Simulation summary

| Compound | Symmetry | Case | Theory | Remark | Result | experimental value |
|---|---|---|---|---|---|---|
| ScInGaAl2N5 | C222_1, orthorhombic | - | AM05 | doubtful: it includes the strain energy of another functional's geometry | energy relative to the composition-weighted average of In2GaAl2N5 and Sc2GaAl2N5 in their I-4m2 forms -9.408 meV/atom | - |
| Mg3Zr4 | P6_3/m, hexagonal | neutral Mg vacancy (VMg), in the zirconium-rich limit, using a cell of 28 atoms | optB88-vdW | doubtful: it includes the strain energy of another functional's geometry | ΔE_f 1.7 eV | - |
| wolframite-type scandium orthoniobate | P2/c, monoclinic | - | rev-vdW-DF2 | - | computed widest gap in the density of states around E_F 3.489 eV; computed HOMO-LUMO energy gap ΔE_HL 3.489 eV | band gap = 4.8 eV (monoclinic wolframite-type, powder, UV-vis diffuse reflectance) |
| Hf2Ti6C5 | Cm, monoclinic | Ta atom occupying a Hf lattice site (TaHf) (4-fold site), 1 out of 4 | optB88-vdW | doubtful: it includes the strain energy of another functional's geometry | ΔE_sub 0.0 eV | - |
| Ti2MoPd | Fm-3m, cubic | neutral Pd on the Ti site (PdTi), 32-site supercell | GGA-PBEsol | - | near-Fermi-level density of states (DOS, window half-width ≈ 0.4 eV) 0.693 states/eV per atom | - |
| Tl3In2I5(110) surface | C2/m, monoclinic | 9.2 Å thick film | r²SCAN | - | specific surface energy 0.1 J/m^2 | - |
| lithium platinate | C2/m, monoclinic | - | HSE | - | electron effective mass 1.22 m_0 | - |
| Hf3ZrS2Se6 | - | neutral Se vacancy (VSe) (site 6 of 6) in a sheet, 36-site supercell | HSE | - | computed widest gap in the density of states around E_F 1.589 eV | - |
| Zr4PtSi | P4/mcc, tetragonal | neutral Pt on the Zr site (PtZr), 24-site supercell | r²SCAN | - | near-Fermi-level density of states (DOS, window half-width ≈ 0.4 eV) 0.839 states/eV per atom | - |
| CoAg | P-3m1, trigonal | Fe atom occupying a Co lattice site (FeCo) (3-fold site), 25% Fe doping | r²SCAN | - | unit cell dimension a 2.734 Å; length of lattice vector c 18.00 Å; average distance from the dopant site to its 3 nearest neighbors 2.357 Å; ΔV/V (per-atom volumes) 1.876 % | - |
| alpha-dilithium oxide | - | Re atom occupying a Li lattice site (ReLi), 2.5% Re doping | r²SCAN | doubtful | computed widest gap in the density of states around E_F 1.638 eV | undoped Li2O (Fm-3m): band gap = 8.0 eV |
| Zr3S2Se4 | - | Bi atom occupying a Se lattice site (BiSe) (site 1 of 2) in a sheet, 1 out of 12 | DFT-LDA | doubtful | work function Φ 5.5 eV | - |
| CaPtGe | Imm2 | Zn substituting for Pt, 1 in 8 | HSE | - | near-Fermi-level density of states (DOS, window half-width ≈ 0.4 eV) 0.239 states/eV per atom | - |
| nickel(II) aluminate | Fd-3m, cubic | - | AM05 | - | formation enthalpy -2.2 eV/atom | formation enthalpy = -1921 kJ/mol (298 K, Kubaschewski's thermochemical tables) |
| MgAg2GeSe4 | C2, monoclinic | - | HSE | - | E_onset (α = 10 μm⁻¹) 2.501 eV; spectral reflectance at 589 nm 24.58 %; refractive index n (λ = 589 nm) 2.941; imaginary refractive index (589 nm) 0.258; refractive index n (λ = 193 nm) 2.502; imaginary refractive index (193 nm) 1.290 | - |
| Mg4Ag5Bi | P4/mmm, tetragonal | Pb atom occupying a Bi lattice site (PbBi), 1 out of 4 | r²SCAN | - | unit cell dimension a 3.373 Å; ΔV/V (per-atom volumes) -0.153 % | - |
| Zr2ZnGa3 | R-3m | neutral O interstitial, 24-atom cell | BEEF-vdW | - | near-Fermi-level density of states (DOS, window half-width ≈ 0.4 eV) 0.438 states/eV per atom | - |
| HgNO3I | Pnma | - | MACE-MPA-0+D3(BJ) (machine-learned potential) | - | average volume per atom 20 A^3/atom | - |
| La5Ga2(100) surface | Ibam, orthorhombic | 7.9 Å thick film | r²SCAN | - | work function Φ 3.4 eV | - |
| PtPd2Te3Se3 | R3 | sheet, 1 layer | rVV10 | doubtful | ionisation energy 4.8 eV | - |
| YGaI4 | C2/m, monoclinic | two-dimensional structure, 3-layer slab | HSE | - | ionisation energy 5.6 eV | - |
| V3Al | P4/mmm | (110) surface, 10.8 Å film | DFT-LDA | - | computed band gap 0.0 eV | bulk V3Al (A15, Pm-3n): band gap = 0 eV (a metal, no gap) |
| Sb6TeO12 | R-3 | - | MACE-MPA-0+D3(BJ) (machine-learned potential) | - | average volume per atom 16 A^3/atom | - |
| Sr3YPt8 | Cm, monoclinic | neutral Sr vacancy (VSr) (next to 12 Pt and 4 Sr), 36-site supercell | r²SCAN | - | mean outward displacement of first-shell atoms from the defect site -0.043 Å; maximum displacement of a host atom from its unrelaxed position 0.470 Å | - |